Simulation summary

ZrWSi (space group Pnma), (112) surface | PBEsol | work function 4.26 eV
MgPo (space group F-43m, cubic) | r2SCAN+rVV10 | density 5.35 g/cm³ | energy above competing phases -372 meV/atom | cohesive energy 2.87 eV/atom; vs measured: MgPo (NiAs type, P63/mmc): density = 6.7 g/cm³ (calculated from lattice parameters)
orthorhombic perovskite CoLuO3, (121) surface plane, spin polarization neglected | r²SCAN | surface energy 1.83 J/m2
Sc2Ti2O7 (space group C2/m), Sr on Sc's site | r2SCAN, against HSE06's band edges | defect's donor level, below the conduction-band bottom 4.30 eV | defect's acceptor level, above the valence-band top 1.32 eV | defect's deepest level, from the nearer band edge 1.32 eV
Ni2LaP2 (space group I4/mmm, tetragonal) | PBEsol | volume 14.9 Å³/atom; vs measured: volume = 15.47 Å³/atom (diffraction)
Ag2S (space group Cmcm, orthorhombic), neutral point defect v_Ag | r2SCAN+rVV10 | change of the net moment by a vacancy 0.00 μB
GePN3 (space group P2_1, monoclinic) | r²SCAN | depth of the self-trapped hole's level 1.26 eV | hole self-trapping energy 0.39 eV
TaZrO4 (space group P2_1/c, monoclinic) | HSE06 | net magnetic moment 0.00 μB/atom